Computed values

TiSi2O6 in C222, No. 21, +3% shear deformation between [001] and [100]
functional: DFT-PBE
⟨d_NN⟩: 1.658 Å
shortest center-to-vertex distance in the Ti coordination polyhedron: 1.813 Å
first-shell Ti bond distance (max.): 1.821 Å

WMoS4, two-dimensional structure, ε_xx = +3.2%, other strain components zero, x ∥ shortest lattice vector
functional: revPBE
energy relative to the unstrained structure: 11.22 meV atom⁻¹
σ_2D (uniaxial, tensile positive): 3.797 N/m

BaZrO3 in P63/mmc
functional: HSEsol
theoretical bandgap energy: 4.62 eV
measured: BaZrO3 (perovskite, Pm-3m): band gap 5.0 eV (powder, optical spectroscopy)

CdSn3Cu2O6 in P4mm, No. 99
functional: rev-vdW-DF2
E_form: -1.03 eV atom⁻¹

Ti5SiN8 in F-43m, No. 216, (001) plane strained biaxially by -1%
functional: DFT-PBEsol
hole effective mass (harmonic mean over directions): 0.566 m0

elpasolite Cs2LiYCl6 in Fm-3m, No. 225
functional: PET-OMat-S (machine-learned potential)
mean atomic volume: 29.9 Å^3/atom
measured: volume 28.82 Å³/atom (diffraction)

PdZr3Ni2Si3 in P3m1
functional: SevenNet-0 (machine-learned potential)
remark: without LO-TO splitting
highest Γ-point phonon frequency: 359 1/cm

antiperovskite MgCNi3
functional: DFT-PBEsol
density of states within about 0.2 eV of the Fermi energy: 0.884 states/eV per atom